First-principles data

Formula, Symmetry, Method, Remark, E_form [eV/atom], experimental value
AgS2Y, "C2/m, No. 12", r²SCAN+D3(BJ)-ATM+SOC, doubtful: it includes the strain energy of another functional's geometry, -1.62, -
SiTi2, "P6_3/mmc, No. 194", LDA, doubtful: it includes the strain energy of another functional's geometry, -0.69, -
BiPbRu, "Fdd2, No. 43", SOGGA, -, 0.26, -
IrPt12Rh2, "I4/m, No. 87", r²SCAN, -, 0.01, -
Ag6Cu, R-3, HSE, doubtful: it includes the strain energy of another functional's geometry, 0.04, -
Ge2SiTa3V3, "P-62m, No. 189", mBEEF, -, -0.47, -
Al2In3P3Sb2, "R3m, No. 160", PET-OMat-S+D3(BJ) (machine-learned potential), -, -0.14, -
HfTaTe6Zr, "Cm, No. 8", rVV10, -, -0.60, -
AlCu10GaHg4, "Cmmm, No. 65", GGA-PBEsol, -, 0.00, -
Bi3GaS3Te3, "Pm, No. 6", r²SCAN+rVV10, -, -0.37, -
Ti4Rh4AsP3, P-43m, RPA@r²SCAN, -, -0.94, -
Bi2CaIn2Sn, "Pmc2_1, No. 26", HSE, doubtful: it includes the strain energy of another functional's geometry, -0.21, -
Au2Si2Sm, "I4/mmm, No. 139", SCAN+rVV10, doubtful: it includes the strain energy of another functional's geometry, -0.73, -
Mg5In6Ga, Immm, r²SCAN, -, -0.10, -
aluminum arsenate (AlAsO4), "Cmmm, No. 65", r²SCAN+rVV10, -, -2.24, AlAsO4 (P3121): formation enthalpy = -1431.1 kJ/mol (298.15 K)
Ba2CaS4Sr, "P2/m, No. 10", HSE, -, -2.29, -
WCuAl, P3112, r²SCAN-L, doubtful: it includes the strain energy of another functional's geometry, 0.20, -
Au2CuNi3Sn6, "P-31m, No. 162", HSE, doubtful: it includes the strain energy of another functional's geometry, -0.20, -
α-cristobalite germania, "P4_12_12, No. 92", r²SCAN, -, -1.75, "GeO2 (P3121): formation enthalpy = -1.9 eV/atom (298 K, thermochemical tables)"
Pd6Se7Te, "Cm, No. 8", HSE06+D3(BJ), doubtful: it includes the strain energy of another functional's geometry, -0.30, -
Si2Ti3, "P4/mbm, No. 127", SG4, -, -0.89, -
Ba2Sr2N2FBr, P2/m, GGA-PBEsol, -, -1.61, -
AlOSr3, "Pm-3m, No. 221", GGA-PBEsol, -, -1.18, -
Au9Ti, "C2/m, No. 12", GGA-PBEsol, -, -0.15, -